First-principles data

DFT (PBE) predicts that Gd3In (Pm-3m) has a volume of 29 Å³ per atom.

r2SCAN meta-GGA gives Fe2Ir3Al (P-3m1) a volume of 13 Å³ per atom.

r2SCAN meta-GGA gives sodium perrhenate (P4/nbm) a volume of 14 Å³ per atom.

r2SCAN+D4 predicts that (C4H8O2)(C2I4) (P-1) has a volume of 17 Å³ per atom.

r2SCAN meta-GGA predicts that RbCoCrF6 (F-43m) has a volume of 14 Å³ per atom.

r2SCAN+rVV10 gives CuBe8C4 (Pm-3m) a volume of 7 Å³ per atom.

r2SCAN meta-GGA predicts that Mg3Ir (P63/mmc) has a volume of 17 Å³ per atom. Experiment gives it a volume of 18.43 Å³/atom (diffraction).

r2SCAN meta-GGA predicts that Gd3Ta2N6 (I4/mmm) has a volume of 14 Å³ per atom.

DFT (PBE) gives La5Sn3I (P63/mcm) a volume of 33 Å³ per atom. Measurements on La5Sn3I (P63/mcm) find a volume of 31.45 Å³/atom (diffraction).

r2SCAN meta-GGA gives BaSr2O2(O2) (Immm) a volume of 18 Å³ per atom.

r2SCAN meta-GGA predicts that NpPt2Ge2 (Fmmm) has a volume of 19 Å³ per atom.

PBE0 predicts that beta-Na2ThF6 has a volume of 13 Å³ per atom.

r2SCAN+rVV10 gives diamminenickel(II) chloride (C2/m) a volume of 10 Å³ per atom.

r2SCAN+U gives Hg2Mn3O8 (C2/m) a volume of 12 Å³ per atom.

DFT (PBE) predicts that La2Pt3Bi (P21/m) (no spin) has a volume of 25 Å³ per atom.

r2SCAN meta-GGA gives Co4NiGa (P-6) a volume of 11 Å³ per atom.